According to PBE, orthorhombic BaCrF7Mn (Imma) has a largest atomic moment of 4.15 μB, a magnetisation of 0.00 T and a lead of parallel spins over the best other order of -4 meV per magnetic atom. According to PBE, MnPtF8 (Imm2) has a formation energy of -1.75 eV per atom. At the r²SCAN+D4 level, SbAsO4 (C2/c) shows a share of Sb s in the valence edge of 27 %. According to r²SCAN, cubic Cs2F6NaTl (Fm-3m) has a shear modulus of 21 GPa and a Young's modulus of 53 GPa. At the PBE level, orthorhombic BeBrCl2Li (Cmc2_1) shows a volume of 24.0 Å³ per atom. At the r²SCAN level, monoclinic InIrS (P2_1/c) shows a net magnetic moment of 0.00 μB per atom. At the r²SCAN+rVV10 level, orthorhombic Rb2S (Pnma) shows a bulk modulus of 19 GPa. At the r²SCAN level, BaCoO2 (C2/c) shows a volume of 16.4 Å³ per atom. When BaCoO2 (P3121) is measured, the volume is 16.62 Å³/atom (diffraction). At the r²SCAN0 level, glauberite (CaNa2O8S2) shows a formation energy of -2.20 eV per atom. At the HSE06 level, cubic F6LuNaRb2 (Fm-3m) shows a formation energy of -3.43 eV per atom. According to r²SCAN+U, monoclinic CoCuF6 (C2/c) has a density of 4.45 g/cm³ and an energy above competing phases of 13 meV/atom. At the r²SCAN level, monoclinic AsNaO5Si (C2/c) shows a net magnetic moment of 0.00 μB per atom. According to HSE06, monoclinic CuNaS2 (C2/m) has a density of 2.95 g/cm³ and an energy above competing phases of 95 meV/atom. At the HSE06 level, orthorhombic BeCaH4 (Cmcm) shows a computed least direct gap of 5.15 eV. At the r²SCAN+rVV10 level, Cs2KScBr6 (I4/m) shows a density of 3.76 g/cm³, an energy above competing phases of 10 meV/atom and a cohesive energy of 3.61 eV/atom. According to r²SCAN+U, monoclinic GdO6ScW (P2_1) has a volume of 12.8 Å³ per atom. According to PBE, Rb3AlF6 (Fm-3m) has a computed least direct gap of 6.12 eV. At the PBE level, Bi2Sn2Sb2Te2Se3 (R-3m) shows a density of 6.69 g/cm³, an energy above competing phases of 9 meV/atom, a cohesive energy of 2.97 eV/atom and a states at Fermi level of 0.038 per eV per atom. At the PBEsol level, Lu3CuSiS7 (P63) shows a volume of 18.5 Å³ per atom. According to r²SCAN, K7CaYFe (R-3m) has a volume of 57.2 Å³ per atom. According to r²SCAN, cubic CuPbSc (F-43m) has a density of 8.42 g/cm³, an energy above competing phases of -74 meV/atom, a cohesive energy of 4.00 eV/atom and a states at Fermi level of 0.15 per eV per atom. According to r²SCAN, tetragonal C3La2Ni5 (P4/mbm) has a formation energy of -0.32 eV per atom. According to HSE06, tetragonal Cs2F6MgMn (P4/mmm) has a net magnetic moment of 0.00 μB per atom. At the r²SCAN+rVV10 level, triclinic Hg3S3Se (P-1) shows a volume of 25.1 Å³ per atom.